Crystal, Space group, System, Method, Remark, Result, measured
rhombohedral Hf₂Nb₃N₅, R3̄m, -, DFT (PBEsol), doubtful, density of states N(E) averaged over approximately EF ± 0.2 eV 0.389 states/eV per atom, -
h-boron nitride, -, -1% uniaxial strain along [11-20], non-SCC DFTB+LJ (tight binding), -, calculated band-gap energy 3.42 eV, "unstrained BN (hexagonal (h-BN), P63/mmc): band gap = 5.8 eV (reflection)"
ZrTiSnSe₆, -, "2D sheet, +1.2% biaxial strain in its plane", DFT (r2SCAN), -, E_vac − E_CBM 5.52 eV, -
gallium(III) arsenide, -, +3% biaxial strain in the (001) plane, revPBE, without LO-TO splitting, highest Γ-point phonon frequency 241 cm-1, unstrained GaAs (F-43m): highest zone-centre phonon = 268.2 cm⁻¹ (far-infrared ellipsometry)
MgSnAs2, R3m, -1.5% uniaxial strain along [11-20], DFT (PBE), -, average volume per atom 29.1 Å3/atom, -
orthorhombic nickel monosilicide, Pmmn, -, DFT (LDA), -, average volume per atom 11.0 Å3/atom, NiSi (Pnma): volume = 12.10 Å³/atom (diffraction)
tetragonal La₂FeAlO₆, P4/mmm, -, MACE-MPA-0 (machine-learned potential), -, Voigt–Reuss–Hill shear modulus 103.1 GPa; Young's modulus (Voigt–Reuss–Hill average) 259.3 GPa; stiffness matrix element C11 307.0 GPa; stiffness matrix element C12 111.6 GPa; stiffness matrix element C13 116.6 GPa; stiffness matrix element C33 300.1 GPa, -
hexagonal silicon carbide, P6₃/mmc, -, PET-OMAD-S (machine-learned potential), -, E − E(R3m) 725.9 meV per atom, -
monoclinic Mo₄Te₇S, Cm, -, DFT (LDA), -, conduction-band effective mass 0.60 m₀, -
orthorhombic Co₅Cu₃, Fmm2, "-1.5% biaxial strain in the (010) plane, other dimensions held", DFT (PBEsol), doubtful, energy difference ΔE with respect to the unstrained lattice 7.943 meV per atom, -
NbWTe₄, -, 2D sheet, rev-vdW-DF2, -, density of states N(E) averaged over approximately EF ± 0.2 eV 0.666 states/eV per atom, -
orthorhombic BiSbS₂I₂, Pmn2₁, +1% uniaxial strain along [100], PBE+D3(BJ), -, energy difference ΔE with respect to the unstrained lattice 0.430 meV per atom; uniaxial normal stress (compression negative) 0.469 GPa, -
rhombohedral Nb₄Te₃, R3̄m, -, PET-OMat-S (machine-learned potential), without LO-TO splitting, highest Γ-point phonon frequency 220 cm-1, -
tetragonal SrBaZr₂O₆, P4/mmm, -, DFT (r2SCAN), -, calculated min. direct gap 4.091 eV, -
trigonal Sn₄WS₂Se₈, P3m1, -, DFT (LDA), -, density of states N(E) averaged over approximately EF ± 0.4 eV 0.268 states/eV per atom, -
RuVO4, Cmmm, -, DFT (PBE), -, formation energy per atom -1.69 eV per atom, -
orthorhombic IrMoO₅, Pmma, +1.2% shear strain between [001] and [010], DFT (r2SCAN), -, longest O bond length in the first coordination shell 2.336 Å, -
orthorhombic ZrSnS₄, Cmmm, -, DFT (PBE), -, minimum optical phonon frequency ω_min at the Γ point (imaginary modes negative) -60.64 cm-1, -
hexagonal WMoTe₄, P6̄m2, -, DFT (LDA), -, calculated min. direct gap 0.894 eV, -
Ba3Ti2SnO9, P4/mmm, +1.6% biaxial strain in the (100) plane, SevenNet-l3i5 (machine-learned potential), -, energy difference ΔE with respect to the unstrained lattice 6.230 meV per atom; mean in-plane normal stress in the tension-positive convention 4.442 GPa, -
hexagonal Mg₁₇La₂, P6₃/mmc, "-3% biaxial strain in the (11-20) plane, other dimensions held", DFT (PBE), -, average nearest-neighbor distance 2.978 Å; minimum first-shell coordination distance d_min of La 3.445 Å; longest La bond length in the first coordination shell 3.953 Å, -
tetragonal Au₂CuAl, I4̄m2, -, DFT (PBE), -, formation energy per atom -0.25 eV per atom, -
Sb₃GaSe₄Te₂, -, 2D sheet, GLLB-SC, "doubtful: the k-points may have missed a band edge, or a crossing of bands", calculated band-gap energy 0.98 eV, -
monoclinic AgInCl₄, C2/m, +1.5% biaxial strain in the (100) plane, hybrid DFT (HSE06), -, calculated band-gap energy 2.64 eV, -
Ba2ScTaO6, P4/mmm, -, DFT (PBE), -, calculated min. direct gap 1.240 eV, "Ba2ScTaO6 (Fm-3m): band gap = 4.66 eV (powder, diffuse reflectance)"
orthorhombic TeTiO₄, Cmmm, -, DFT (PBEsol), -, formation energy per atom -1.99 eV per atom, -
hexagonal CdHf₅, P6̄2m, -, DFT (PBEsol), -, average volume per atom 21.2 Å3/atom, -
hexagonal Ba₃Fe₂MoO₉, P6₃/mmc, -, PBE+U, -, average volume per atom 13.8 Å3/atom, -
hexagonal TaTiSe₄, P6̄m2, -, LAK, -, density of states N(E) averaged over approximately EF ± 0.2 eV 0.431 states/eV per atom, -
rhombohedral Cr₂AlVSe₆, R3, -, rSCAN, -, largest atomic spin magnetic moment 3.125 μB, -
tetragonal Sr₂ZrTiO₆, P4/mmm, at 5 GPa, PET-OMat-S (machine-learned potential), -, average volume per atom 13.0 Å3/atom, -
WPtS4, P2/m, -, vdW-DF-cx, -, density of states N(E) averaged over approximately EF ± 0.2 eV 0.471 states/eV per atom, -